Calculated properties

Calculations on CdB2HfO6 (space group R-3, #148) with DFT (PBEsol) yield a CBM effective mass of 0.57 mₑ.
With DFT-LDA, we obtain for Re2O4Cl5 (space group P1) (remark: doubtful: it includes the strain energy of another functional's geometry) a formation energy of -1.31 eV per atom.
With GFN1-xTB (tight binding), we obtain for 10H-SiC (space group P3m1, #156) (-3.6% [0001] uniaxial strain) an average volume per atom of 11.0 Å^3/atom. When unstrained SiC (P3m1) is measured, the volume is 10.34 Å³/atom (diffraction).
With MACE-MPA-0 (machine-learned potential), we obtain for SrAl2PbO6 (space group P4/mmm, #123) a frequency of the lowest Γ-point optical mode (negative values denote imaginary frequencies) of -69.89 cm-1.
Calculations on SnSiO4 (space group F-43m) with rev-vdW-DF2 yield a calculated lowest direct band-gap energy E_dir of 2.721 eV.
With DFT (PBEsol), we obtain for spinel CdIn2O4 (space group Fd-3m) (remark: doubtful) a hole eff. mass (directional harmonic avg.) of 1.695 mₑ.
With optB88-vdW, we obtain for RbLaF4 (space group R-3m) (+1.6% biaxial strain in the (0001) plane) a calculated electronic band gap of 6.30 eV.
With RPBE, we obtain for GaMn (space group Pm-3m) (remark: not the ground state) a formation energy of -0.04 eV per atom.
Calculations on Hf3Ge3N8 (space group R3, #146) with vdW-DF-C09 yield an average volume per atom of 13.3 Å^3/atom.
Calculations on LiCoOSe (space group R3m, #160) with PET-OMat-S (machine-learned potential) yield an average volume per atom of 12.6 Å^3/atom.
With DFT (PBEsol), we obtain for Ba6TiSiO10 (space group I-42m, #121) a CBM effective mass of 1.68 mₑ.
Calculations on ordered SnS0.25Se0.75 (space group Pm, #6) (-1% [001] uniaxial strain) with rev-vdW-DF2 yield a calculated electronic band gap of 0.62 eV. Measurements on unstrained SnS0.25Se0.75 (alloy, Pnma) find a band gap of 0.99 eV (77 K).
With CHGNet 0.3.0 (machine-learned potential), we obtain for ordered PtPdGe0.5Si1.5 (space group Pm, #6) (-1.2% [100] uniaxial strain) a total energy per atom referenced to zero strain of 0.446 meV/atom and a uniaxial stress (tension positive) of -0.721 GPa.
Calculations on ordered In0.5Al0.25Ga0.25P (space group P3m1, #156) with DFT (PBEsol) yield an average volume per atom of 22.7 Å^3/atom.
Calculations on HoFeCrSi2 (space group Pbcm, #57) with DFT (PBE) yield a formation energy of -0.39 eV per atom.
With DFT (PBE), we obtain for Sc2Ni2SnSe (space group R3m, #160) (remark: doubtful) a N(E) within ~0.2 eV of E_F of 0.095 states/eV per atom.
With r2SCAN+D3(BJ), we obtain for InGaS2 (space group P4/mmm) a N(E) within ~0.2 eV of E_F of 0.334 states/eV per atom.
Calculations on L12 HfIr3 with DFT-LDA yield a N(E) within ~0.2 eV of E_F of 0.703 states/eV per atom and a mean carrier speed at the Fermi energy of 4.992 10⁵ m/s.
Calculations on ordered Ge0.5Si2.5N4 (space group Pm, #6) (-2.25% [001] uniaxial strain) with DFT (PBE) yield an average volume per atom of 10.8 Å^3/atom.
With PET-OMAD-S (machine-learned potential), we obtain for CsCl-type CsBr (-1.2% (110) biaxial strain) (remark: without LO-TO splitting) a highest phonon wavenumber at q = 0 (without LO–TO splitting) of 76 cm-1. Measurements on unstrained CsBr (Pm-3m) find a highest zone-centre phonon of 76.39 cm⁻¹ (measured phonon dispersion).
With DFT-LDA, we obtain for Co3Ni2Si10 (space group C2/m, #12) (+2% [001] uniaxial strain) a N(E) within ~0.4 eV of E_F of 0.223 states/eV per atom.
With DFT (PBEsol), we obtain for ordered SnW0.5Mo0.5S4 (space group Pmm2, #25) an average volume per atom of 19.5 Å^3/atom.
With DFT-LDA, we obtain for HfC (space group P6_3/mmc, #194) (B4-type starting model) a N(E) within ~0.2 eV of E_F of 0.091 states/eV per atom.
Calculations on SrMnFeF7 (space group C2, #5) with r2SCAN meta-GGA yield a highest spin moment of any atom of 4.550 μB.
With PET-OMAD-S (machine-learned potential), we obtain for Sc2InGa3N6 (space group Pm, #6) (-1% (001) biaxial strain) a total energy per atom referenced to zero strain of 3.005 meV/atom and an average in-plane stress (tensile positive) of -4.669 GPa.
Calculations on Ba2CuTe3 (space group P-6, #174) with PW91 yield a N(E) within ~0.2 eV of E_F of 0.965 states/eV per atom.
Calculations on AlGa3As4 (space group Cm) (Cm order with 46% unlike pairs) with GFN1-xTB (tight binding) yield an energy measured from that of the Cm ordering with an unlike-pair fraction of 42% of -1.364 meV/atom.
Calculations on K3Ta2NbO9 (space group P4/mmm, #123) with SevenNet-l3i5 (machine-learned potential) yield a formation energy of -2.59 eV per atom.
Calculations on CaMg2Sb2 (space group P-3m1, #164) (-1.2% (10-10) biaxial strain) with PET-MAD-S 1.6 (machine-learned potential) yield an average volume per atom of 27.9 Å^3/atom. Experiment gives unstrained CaMg2Sb2 (P-3m1) a volume of 28.51 Å³/atom (diffraction).
With PBE+U, we obtain for EuAu4Sn2 (space group I4/mcm, #140) an average volume per atom of 23.7 Å^3/atom.
Calculations on GeZr2O6 (space group C2, #5) with RPBE yield a calculated electronic band gap of 4.40 eV.
Calculations on ordered Sn0.6Ge0.3Si0.1 (space group R3m, #160) with MACE-MPA-0 (machine-learned potential) yield a frequency of the lowest Γ-point optical mode (negative values denote imaginary frequencies) of 24.39 cm-1.